Simulation summary

Within vdW-DF3-opt2, monoclinic sodium nickel oxide is found to have an E_f of -1.29 eV per atom.

Within BEEF-vdW, D022 VPt3 in I4/mmm is found to have an E_f of -0.43 eV per atom. As measured, it has a formation enthalpy of -110 kJ/mol (direct synthesis calorimetry at 1473 K).

monoclinic BaGa2Si2O8 in C2/c, #15 was studied in PBE, where its V/N equals 15.3 Å³ per atom. Measurements on BaGa2Si2O8 (C2/c) find a volume of 14.66 Å³/atom (diffraction).

Within r2SCAN+rVV10, Ruddlesden-Popper Ba3Zr2S7 in P42/mnm, #136 is found to have a theoretical Eg (direct) of 1.17 eV. Experimentally, it has a band gap of 1.28 eV (single crystal, 295 K, photoluminescence peak).

tetradymite-type Sb2Te2Se was studied in r2SCANh, where its theoretical Eg (direct) equals 0.68 eV. Experimentally, it has a band gap of 0.34 eV (296 K, optical transmission).

monoclinic KEuSiS4 in P21, #4 was studied in r2SCAN, where its lattice parameter a equals 6.569 Å, its b equals 6.721 Å, its c lattice constant equals 8.583 Å and its ∠(a, c) equals 107.27 degrees.

Within r2SCAN0, gadolinium gallium garnet (Gd3Ga5O12) is found to have an isotropic shear modulus of 93.9 GPa, an isotropic Young's modulus of 241 GPa, a polycrystalline Poisson's ratio ν of 0.283, a C11 of 307 GPa, a C12 of 125 GPa and a C13 of 125 GPa. In experiments on Gd3Ga5O12 (Ia-3d), the shear modulus is 88 GPa (garnet, single crystal, average from measured elastic constants, Brillouin scattering), the Young's modulus is 226.2 GPa (garnet, 298 K, Hill average of single-crystal stiffnesses), the Poisson's ratio is 0.281 (garnet, 298 K, Hill average of single-crystal stiffnesses), the C11 is 287 GPa (garnet) and the C12 is 116 GPa (garnet).

orthorhombic calcium hydride was studied in r2SCAN, where its lattice parameter a equals 5.888 Å, its b equals 3.555 Å and its c lattice constant equals 6.759 Å. Experiment gives CaH2 (Pnma) a = 5.97, b = 3.602, c = 6.834 Å (150 K, diffraction, on the paper's own axes).

Within BEEF-vdW, calcite (calcium carbonate) is found to have a lattice parameter a of 5.062 Å and a c lattice constant of 17.405 Å. As measured, it has a = 4.991, c = 17.09 Å (hexagonal axes, powder, phase in biochar gasified at 600 C, XRD Rietveld refinement).

Within LDA, Bi4Si3O12 in I-43d is found to have an ε_inf of 4.34.

cubic silicon nitride was studied in PBE+D3, where its V/N equals 8.3 Å³ per atom. As measured, Si3N4 (P63/m) has a volume of 10.42 Å³/atom (diffraction).

orthorhombic vanadium(III) oxychloride in Pmmn, #59 was studied in vdW-DF2, where its V spin moment equals 1.46 μB. Experimentally, it has an ordered moment of 1.48 μB (orthorhombic, for V, 4 K).

Within PBE+D3, monoclinic GaTe in C2/m is found to have an E_f of -0.31 eV per atom. When it is measured, the formation enthalpy is -78.8 kJ/mol (298 K, calorimetry).

DyNiSb in F-43m was studied in AM05 (remark: 4f levels left out), where its theoretical Eg (direct) equals 1.26 eV.

orthorhombic silver sulfate in Fddd, #70 was studied in B3LYP, where its E_f equals -0.96 eV per atom. Measurements on it find a formation enthalpy of -715 kJ/mol, or -1.06 eV/atom (orthorhombic, 298 K).

pyrochlore Y2Ti2O7 in Fd-3m was studied in revPBE+D3 (remark: without LO-TO splitting), where its maximum zone-center phonon frequency (no LO-TO splitting) equals 772 1/cm.